Formula; Space group; System; Theory; Remark; Result; experiment
cubic K2SiF6; -; -; r2SCAN, of the electrons alone, at long wavelengths; -; "refractive index n 1.360; birefringence δ 0.000"; refractive index = 1.3391 (I1_1 type, at 589 nm)
Bi2K4CsI; No. 123; -; DFT (PBE); -; magnetization M 0.00 μB per atom; -
RaAsS3; No. 12; -; r2SCAN+rVV10; -; "density 4.72 g/cm^3; energy relative to competing phases 11 meV/atom; cohesive energy per atom 3.93 eV per atom"; -
BaBH4Br; No. 160; -; r2SCAN meta-GGA; -; magnetization M 0.00 μB per atom; -
SbOBr; No. 11; -; HSE06 hybrid DFT; -; calculated energy gap 2.73 eV; -
CdS2C2N2; No. 12; -; DD-r2SCANH with spin-orbit coupling; -; DD-r²SCANH direct–fundamental gap difference E_g,dir − E_g 0.21 eV; -
SrSiHF7; P1; -; HSE06 hybrid DFT; -; calculated min. direct gap 9.38 eV; -
Nb2N; Pnnm; -; r2SCAN meta-GGA; -; bulk resistivity at room temperature 21.8 μΩ-cm; Nb2N (β, hexagonal close-packed, P63/mmc): resistivity = 142 μΩ cm
Pb3I2Br4; P-3m1; -; r2SCAN+rVV10; without LO-TO splitting; maximum zone-center phonon frequency (no LO-TO splitting) 140 cm^-1; -
AlAcSrO4; No. 12; -; r2SCAN meta-GGA; -; "density 7.21 g/cm^3; energy relative to competing phases 14 meV/atom; cohesive energy per atom 6.30 eV per atom"; -
CoAlV2O8; Cm; -; r2SCAN meta-GGA; -; static dielectric constant κ 17.8; -
rhombohedral NbKO3; No. 160; -; r2SCAN meta-GGA; -; "density 4.59 g/cm^3; cohesive energy per atom 5.94 eV per atom"; NbKO3 (orthorhombic, Amm2): density = 4.621 g/cm³ (single crystal)
CdPd2LuSb2; No. 115; -; DFT (PBEsol); -; E_f -0.68 eV per atom; -
PmRu2CP; Cmcm; -; r2SCAN meta-GGA; -; E_f -0.76 eV per atom; -
UBi2O6; No. 164; temperature: 300; Boltzmann equation in PET-OMat, on a structure that the potential relaxed and DFT didn't; -; "average phonon thermal conductivity at 300 K from Boltzmann transport with an ML potential 2.83 W m⁻¹ K⁻¹; lattice thermal conductivity (LTC) along the highest-LTC direction, MLFF-based BTE, 300 K 2.90 W m⁻¹ K⁻¹; min. principal κ_L (300 K, BTE, MLIP) 2.69 W m⁻¹ K⁻¹; ratio of κ_L along the most conductive direction to that along the least conductive at 300 K (Boltzmann transport, ML interatomic potential) 1.08; mean phonon thermal conductivity κ_ph at 300 K for isotopically pure material (Boltzmann transport, machine-learned force field) 2.83 W m⁻¹ K⁻¹; mean frequency-normalised phonon linewidth at 300 K from MLIP-based Boltzmann transport 6.2 %"; -
Ga2ZnCa2Si; No. 187; -; linear response in PBEsol; -; total EPC strength 0.34; -
PtLaGe; No. 109; -; r2SCAN meta-GGA; -; bulk resistivity at room temperature 120.3 μΩ-cm; -
Zr2P3S; No. 99; -; DFT (PBEsol); -; E_f -1.23 eV per atom; -
Ca3AsCl3; Pm-3m; -; r2SCAN with independent particles and HSE06's gap, where absorption reaches 1 per μm; -; photon energy at α = 1 × 10⁴ cm⁻¹ 2.76 eV; -
LiBO2; P21/c; -; r2SCAN meta-GGA; -; "density 2.24 g/cm^3; energy relative to competing phases 16 meV/atom; cohesive energy per atom 5.91 eV per atom"; density = 2.18 g/cm³
CsYCN2F2; No. 129; -; r2SCAN meta-GGA; -; "density 3.59 g/cm^3; cohesive energy per atom 5.58 eV per atom"; -
ordered Ba0.5Ca0.5Cl4; No. 2; -; r2SCAN+rVV10; -; "density 2.69 g/cm^3; cohesive energy per atom 3.26 eV per atom"; -
BiYO2Se; No. 107; -; r2SCAN, for one domain at 0 K; -; absolute c-axis piezoelectric strain coefficient d_33 8.7 pC/N; -
In2LiSbSe2; No. 119; -; r2SCAN+rVV10; -; "hole effective mass in the heaviest direction 1.18 m0; vertical energy spacing from the valence band edge to the next band below 0.00 eV; closest approach in energy of the next band to the lowest conduction band in the vicinity of the CBM 2.24 eV; minimum splitting between the top two valence bands near the VBM 0.00 eV; energy of the lowest opposite-spin conduction state above the conduction band minimum 0.00 eV; magnitude of the exchange splitting of the valence band edge 0.00 eV"; -
SbTeI; No. 160; -; HSE06+D3; -; V/N 33.9 Å³/atom; SbTeI (C2/m): volume = 34.63 Å³/atom (diffraction)
Mo3VLiO12; No. 6; -; r2SCAN+rVV10; -; "density 4.22 g/cm^3; energy relative to competing phases 47 meV/atom; cohesive energy per atom 5.64 eV per atom"; -
LiNa2SbSe3; No. 19; -; r2SCAN+rVV10; -; "density 3.83 g/cm^3; energy relative to competing phases 31 meV/atom; cohesive energy per atom 3.09 eV per atom"; -
PtGeSe; Pmn21; -; r2SCAN+rVV10; -; V/N 19.0 Å³/atom; PtGeSe (Pca21): volume = 18.24 Å³/atom (diffraction)
CdMg2Sb2; No. 156; -; r2SCAN meta-GGA; -; calculated energy gap 0.13 eV; -
Pb3Tl3Sr2; No. 187; -; DFT (PBEsol); -; magnetization M 0.00 μB per atom; -
MoTiBaO6; No. 149; -; the learned potential PET-MAD, at its own relaxed structure and not DFT's; -; "V (MLIP-relaxed) 14.74 Å³/atom; formation energy of the structure optimised solely with a machine-learnt potential -2.866 eV per atom; MLIP E_hull (MLIP-relaxed structure) 92 meV/atom"; -
LiSrSb; P63/mmc; -; r2SCAN+rVV10; -; static dielectric constant κ 20.3; -